Calculated properties

crystal & space group & case & observed & functional & remark & net magnetic moment μ [μB/atom] \\
\hline
MnO$_6$RaTe & P312 & at 2 GPa & - & PBEsol & - & 0.3 \\
Heusler Co$_2$MnSi & - & -2% biaxial strain in the (111) plane & Co2MnSi (Fm-3m): net moment = 1.24 μB/atom (at 5 K, by SQUID magnetometry, on a polycrystal) & LDA & doubtful: the smearing may have much effect on the result & 1.2 \\
Cu$_5$NiRh$_4$ & P3m1 & +1% biaxial strain in the (0001) plane, other dimensions held & - & PBEsol & doubtful & 0.1 \\
Mn2IrO4 & P2/m & - & - & r²SCAN & - & 1.3 \\
AgMn$_2$S$_4$Sn & I$\bar{4}$2m & - & - & PBEsol & - & 0.0 \\
BaSrCeFeO6 & F-43m & - & - & r²SCAN & - & 0.2 \\
Eu$_2$H$_6$Mn & P$\bar{3}$m1 & - & - & HSE06 & - & 1.7 \\
Fe$_2$Pd & P$\bar{3}$m1 & - & - & HSE12 & - & 2.3 \\
EuMg$_5$ & C2/m & - & - & PBEsol & - & 1.2 \\
CrF$_6$Tl & R$\bar{3}$ & on the lattice of MoTlF6 & - & HSE06 & - & 0.1 \\
Co$_5$Mn$_3$ & Pmm2 & +4.5% biaxial strain in the (001) plane & - & OFR2 & doubtful & 0.5 \\
MnCoNi14 & Amm2 & - & - & HSE06 & - & 1.1 \\
Co$_3$Ni$_4$Pd & C2/m & - & - & MGGAC & doubtful: the run may have ended in a false, metastable or unconverged electronic or spin state & 1.1 \\
Cr$_3$Cu$_2$S$_8$Sb & R$\bar{3}$m & - & - & HSE06 & - & 0.6 \\
C$_3$In$_3$Ti & P6$_3$/mmc & on the lattice of ScIn3C3 & - & HISS & - & 0.1 \\
BDyPRu$_2$ & Cmcm & - & - & HISS & - & 1.0 \\
Mn$_2$S$_3$ & R$\bar{3}$c & at 3 GPa & - & mBEEF & - & 0.0 \\
Mn2RuAuSb2 & P-4m2 & +1% uniaxial strain along [110] & - & r²SCAN & - & 1.3 \\
BrClCrFIn & Pmm2 & spins alternating (001) planes & - & SOGGA & - & 0.0 \\
CrAs2Se6 & R3 & +0.8% biaxial strain in the (0001) plane & - & HSEsol & - & 0.2 \\
Co$_2$Fe$_5$Pt & R3m & +4.5% biaxial strain in the (0001) plane & - & PBEsol & - & 2.2 \\
β-Si$_2$U & P6/mmm & +3% biaxial strain in the (10-10) plane & - & LDA & - & 0.4 \\
Cu$_2$GdO$_4$ & I4$_1$/a & - & - & PBEsol & - & 1.1 \\
CoHfSi$_2$Zr & I$\bar{4}$m2 & - & - & r²SCAN & - & 0.3 \\
Fe$_5$Mn$_2$Pd$_3$ & P2/m & - & - & optB86b-vdW & doubtful & 0.9 \\
Y2MnIr4As3 & P-4m2, #115 & - & - & PBEsol & not the ground state & 0.2 \\
Cu$_3$MnZn$_4$ & P4/mmm & - & - & LDA & - & 0.3 \\
Cr$_3$Pt$_{13}$ & Amm2 & - & - & HSE06 & not the ground state & 0.6 \\
Ba$_6$Ni$_5$O$_{15}$ & R32 & - & - & HSE06 & - & 0.1 \\
FeMo$_3$ & Pm$\bar{3}$n & - & - & r2SCAN+rVV10 & - & 0.6 \\
Hf2CuCo3 & P63/mmc & - & - & LDA & - & 0.0 \\
Fe5Ga7 & I4mm & on the lattice of Fe5Sn7 & - & MS-PBEl & - & 1.1 \\